r²SCAN+rVV10 run on ScWAs3 in P21/m finished: volume = 18 A^3/atom
r²SCAN+rVV10 run on La2Co2S5 in Pnma finished: volume = 21 A^3/atom
r²SCAN+rVV10 run on LaPtPO in C2/c finished: volume = 17 A^3/atom
DFT-r2SCAN run on Al2ZrO5 in C2/c finished: volume = 11 A^3/atom
DFT-r2SCAN run on Ca3WInAs5 in P1 finished: volume = 25 A^3/atom
r²SCAN+rVV10 run on Si3As2Se3 in R-3m finished: volume = 21 A^3/atom
DFT-r2SCAN run on Sr5VSb4 in P1 finished: volume = 34 A^3/atom
DFT-r2SCAN run on BaCoTe3 in P4mm finished: volume = 33 A^3/atom
r²SCAN+U run on copper metaborate in I-4 finished: volume = 8 A^3/atom; vs measured: CuB2O4 (I-42d): volume = 8.90 Å³/atom (diffraction)
r²SCAN+rVV10 run on LiLaCdTeO6 in R3 finished: volume = 12 A^3/atom
DFT-r2SCAN run on Ag2HfTiO5 in Cmcm finished: volume = 15 A^3/atom
r²SCAN+rVV10 run on ordered AlTe0.5S2.5 in P1 finished: volume = 24 A^3/atom